DFT results

## Mg2Ge2N3Cl3 [R3, rhombohedral], (10-10) biaxial strain, ε∥ = +3.6%, ε⊥ = 0
HSE06 results
calculated VBM–CBM gap: 2.9 eV

## Al5AgS8 [F-43m, cubic], 12 GPa
HSE06 results
calculated VBM–CBM gap: 2.5 eV

## cubic CdTe
HSE06@PBE results
calculated VBM–CBM gap: 1.3 eV
observed: band gap = 1.45 eV (bulk)

## MgCdSn2O6 [R3], +1% biaxial strain in the (0001) plane
HSE06@PBE results
calculated VBM–CBM gap: 3.0 eV

## Ti2PbBaO6 [Pmm2, orthorhombic], under biaxial strain of -3% in the (100) plane
HSE06 results
calculated VBM–CBM gap: 3.6 eV

## GaInScN3 [P3m1, trigonal]
PBE results
calculated VBM–CBM gap: 1.6 eV

## Al2CuIr [P4/mmm, tetragonal], 2 GPa
PBE results
calculated VBM–CBM gap: 0.0 eV

## CaMgAsBr [Pmm2], at 3 GPa
PBEsol+D3 results
calculated VBM–CBM gap: 0.0 eV

## Ga3In3Se2STe3, ultrathin sheet
PBE0+D3(BJ)-ATM results
calculated VBM–CBM gap: 1.6 eV

## TiBaO3 [Amm2, orthorhombic], under biaxial strain of +1% in the (001) plane
PBEsol results
calculated VBM–CBM gap: 2.0 eV
observed: unstrained TiBaO3 (tetragonal perovskite): band gap = 3.2 eV (approximate value)

## Nb4C3Si MAX phase
rev-vdW-DF2 results
calculated VBM–CBM gap: 0.0 eV

## SnNiCu2 [Cmcm, orthorhombic], under biaxial strain of -1% in the (001) plane
PBEsol results
calculated VBM–CBM gap: 0.0 eV

## InTe [R3m, rhombohedral]
LDA results
calculated VBM–CBM gap: 0.2 eV
observed: InTe (tetragonal TlSe-type, I4/mcm): band gap = 0.4 eV (77 K, scanning tunnelling spectroscopy)

## ordered SnS0.5Se1.5, ultrathin sheet
PBE0@PBE results
calculated VBM–CBM gap: 2.1 eV

## GeCSi6 [R3, rhombohedral], under biaxial strain of -2% in the (0001) plane
PBEsol results
calculated VBM–CBM gap: 0.0 eV

## Ta2O5 [C2/m, monoclinic]
HSE06@PBE results
calculated VBM–CBM gap: 5.0 eV
observed: Ta2O5 (phase not stated): band gap = 3.9 eV